First-principles data

[DFT (LDA)] K3PtH5 (P4/mbm), Au substituting for Pt, 1 in 4 (remark: doubtful: it includes the strain energy of another functional's geometry): ΔE_sub = 2.33 eV
[PET-OMat-S (machine-learned potential)] Al1 Ga4 Sb5 (I-4m2, tetragonal), Ge on the Sb site (GeSb) (site 1 of 3), 1 in every 15 substituted: ΔE_sub = 0.44 eV
[DFT-r2SCAN] Al1 B1 N1 P1 (P3m1, trigonal), (11-20) face, 4.7 Å thin film: conduction band minimum below the vacuum level = 3.81 eV
[LAK] Ga5 In1 P6 (P2, monoclinic), neutral Ga vacancy defect (VGa) (site 3 of 3), pure-element reservoirs, 24-atom supercell (remark: doubtful: it includes the strain energy of another functional's geometry): energy of formation = 4.86 eV
[DFT-r2SCAN] Ge4 Nb4 Ta1 Zr1 (P4/m, tetragonal): mixing enthalpy with respect to P4/m Zr5TaGe4 and P4/m Nb5TaGe4 = 11.48 meV per atom
[DFT-r2SCAN] Mg2 N3 Ta1 (C2/c, monoclinic), P on the N site (PN) (next to 3 Mg and 2 Ta), 1 in every 24 substituted: theoretical largest spacing between adjacent energy levels near the Fermi level = 1.690 eV, theoretical HOMO-LUMO gap = 1.690 eV
[rVV10] Mo3 Re2 S7 Te3 (Cm, monoclinic), two-dimensional crystal, 1 monolayer (remark: doubtful: the gap is so narrow that the bands may be crossed or inverted): theoretical minimum direct energy gap = 0.450 eV
[DFT-HSE06] Ag2 Rh1 Sr4, slab cut parallel to the (110) plane, film thickness ~13 Å, plane indexed on the ordered lattice, Na replacing the outermost Sr atoms: theoretical energy band gap = 0.00 eV
[PET-OMat-S (machine-learned potential)] Fe4 Ni5 Pd1 (Pmmm, orthorhombic), neutral Ni vacancy defect (VNi) (site 2 of 3), pure-element reservoirs, 40-atom supercell: energy of formation = 1.88 eV
[optB88-vdW] Pd3 Se2 (R3, rhombohedral), Br on the Se site (BrSe), 1 in every 14 substituted: density of states within about 0.4 eV of the Fermi energy = 0.419 states/eV per atom
[DFT-r2SCAN] Ge2 La1 Ni2 Ti1 (P-3m1, trigonal), (11-20) face, 8.2 Å thin film: vacuum work function = 3.88 eV
[DFT-r2SCAN] Ge7 Nb2 Si1 Ti2 (C2, monoclinic): length of lattice vector a = 8.807 Å, length of lattice vector b = 8.630 Å, cell length c = 4.981 Å
[DFT-r2SCAN] Cl4 K1 O1 Os1 (C2/m, monoclinic) (remark: doubtful): largest on-site spin moment = 0.445 μ_B
[r2SCAN+rVV10] Al1 B1 Mn1 (C2/m, monoclinic), (010) face, 7.3 Å thin film: density of states within about 0.2 eV of the Fermi energy = 0.373 states/eV per atom, electron spin polarization in an energy window around EF = -49.86 %, largest on-site spin moment = 2.842 μ_B
[rev-vdW-DF2] D022 TaPd3 (I4/mmm): density of states within about 0.4 eV of the Fermi energy = 0.405 states/eV per atom
[DFT-PBEsol] B2 VRu (Pm-3m, cubic): length of lattice vector a = 2.971 Å [measured: a = 3.003 Å (polycrystal, X-ray diffraction)]
[DFT-HSE06] Sr2ZrTiO6 (I4/m), (100) surface, 11.2 Å film: ionization potential = 7.10 eV
[DFT-HSE06] Sc1 Zn6 Zr2 (P6/mmm, hexagonal), (10-10) face, 6.4 Å thin film: vacuum work function = 4.32 eV
[MS-B86bl] Sc4HfRu (P4/mmm), (110) surface, 9.0 Å film: theoretical energy band gap = 0.00 eV
[DFT-HSE06] Nb1 O4 Ru1 (I41md, tetragonal): largest on-site spin moment = 0.695 μ_B
[PET-OMat-S (machine-learned potential)] Sn4S5Te3 (P3m1), neutral S interstitial, 36-atom cell, from the pure elements (remark: doubtful: it includes the strain energy of another functional's geometry): energy of formation = 0.36 eV
[DFT-HSE06] ruthenia (P42/mnm, tetragonal), Na on the Ru site (NaRu), 1 in every 8 substituted: density of states within about 0.4 eV of the Fermi energy = 0.260 states/eV per atom
[DFT-r2SCAN] Ti2MoRh9 (P4/mmm), neutral Rh vacancy (site 3 of 4), 48-atom cell, from the pure elements: energy of formation = 2.85 eV
[PET-OMat-S (machine-learned potential)] Cu8 Si1 (I4/mmm, tetragonal), (100) face, 15.0 Å thin film: surface energy per unit area = 1.60 J m-2